First-principles data

Na2UF8 (space group I4/mmm), (001) in-plane biaxial strain of +2.4% / TASK / calculated band gap 3.78 eV
Mo2VN (space group P6_3/mmc) / SevenNet-0 (machine-learned potential) / formation energy -0.19 eV/atom
C4H7BrAtNS2 (space group Cc) / r²SCAN / formation energy -0.19 eV/atom
SrMgSb (space group I4/mmm), with the lattice vectors of CaMgSb / GGA-PBEsol / mean distance to the nearest neighbour 3.066 Å / mean distance from the Sr site to its 9 nearest neighbours 3.341 Å
CuSbTe2 (space group Amm2) / PET-MAD-S 1.6 (machine-learned potential) (remark: without LO-TO splitting) / highest zone-center phonon frequency 170 cm-1
SrO (space group P63/mmc), -1% biaxial strain in the (11-20) plane / HSE / volume 16.7 Å³/atom; vs lab value: unstrained SrO (Fm-3m): volume 17.19 Å³/atom (298 K, diffraction)
Pb2SnTi3O9 (space group P4/mmm) / HSE / calculated band gap 2.33 eV
CsKH2Br4 (space group I422) / SCAN / volume 31.4 Å³/atom